Simulation summary

* rhombohedral ordered In₀.₂Al₀.₈N (R3̄m, rhombohedral): HSE06 calculated E_gap 4.25 eV [measured: In0.2Al0.8N (alloy, P63mc): band gap = 4.44 eV (film, in the basal plane, 300 K, spectroscopic ellipsometry)]
* tetragonal Ba₃BeN₂S (P4/mmm, tetragonal): LAK calculated E_gap 0.56 eV
* tetragonal La₂RhNiB₂N₂ (P4̄m2, tetragonal): r2SCAN calculated E_gap 0.00 eV
* rhombohedral ordered CdS₀.₂₅Se₀.₂₅Te₀.₅ (R3m, rhombohedral): r2SCAN calculated E_gap 0.51 eV
* Si2N2O (Cmc21): r2SCAN calculated E_gap 5.61 eV
* Te (P3121): r2SCAN calculated E_gap 0.55 eV [measured: band gap = 0.33 eV]
* orthorhombic FeCoB₂ (Imm2, orthorhombic): HSE06 calculated E_gap 0.00 eV
* monoclinic Ba₃Mg₃Pd₃ZnCd₂ (Cm, monoclinic): HSE12s calculated E_gap 0.00 eV
* CrB-type NiB, -3% uniaxial strain along [010]: HISS calculated E_gap 0.00 eV [measured: unstrained NiB (Cmcm): band gap = 0 eV (metallic, no gap)]
* rhombohedral ordered Mg₀.₅Hg₀.₅Se₀.₇₅Te₀.₂₅ (R3m, rhombohedral), -1% biaxial strain in the (11-20) plane: r2SCANh calculated E_gap 0.85 eV
* tetragonal Nb₂Te (P4/nmm, tetragonal): HSE06+D3(BJ) calculated E_gap 0.00 eV
* MoGe2C3 (P3m1): HSE06 calculated E_gap 0.00 eV
* hexagonal Sr₂Al₃Ge (P6̄m2, hexagonal): HSE06 calculated E_gap 0.00 eV
* orthorhombic ordered In₀.₅Al₀.₅P₀.₅As₀.₅ (Pmm2, orthorhombic), -3.6% biaxial strain in the (010) plane: r2SCANh calculated E_gap 1.65 eV
* tetragonal HfTiNbPd (P4mm, tetragonal): r2SCAN calculated E_gap 0.00 eV
* tetragonal LaAu₄ZnIn (I4̄m2, tetragonal): HSE06 calculated E_gap 0.00 eV
* trigonal MoTi₂SiC₄ (P3m1, trigonal): HSEsol calculated E_gap 0.00 eV
* CuAl2-type FeGe₂, at 3 GPa: PBEsol+SOC calculated E_gap 0.00 eV [measured: FeGe2 (I4/mcm) at ambient pressure: band gap = 0 eV (metallic, no gap)]
* TaWMo2P4 (Fmm2): LDA calculated E_gap 0.00 eV
* tetragonal CoGa₂ (P4/mmm, tetragonal), +2% biaxial strain in the (110) plane: r2SCAN+rVV10 calculated E_gap 0.00 eV
* cubic MgYAuCu (F4̄3m, cubic): HSE03 calculated E_gap 0.00 eV
* In2SbAs (P3m1): PBEsol calculated E_gap 0.00 eV [measured: InAs0.50Sb0.50 (alloy, zinc blende, F-43m): band gap = 0.11 eV (film, 5 K, magneto-infrared transmission)]
* Cd5Hg3S8 (P3m1), -3% biaxial strain in the (0001) plane: r2SCAN50 calculated E_gap 3.63 eV
* Mg2Zn2SSe3 (P3m1), -2% uniaxial strain along [11-20]: B1WC calculated E_gap 2.51 eV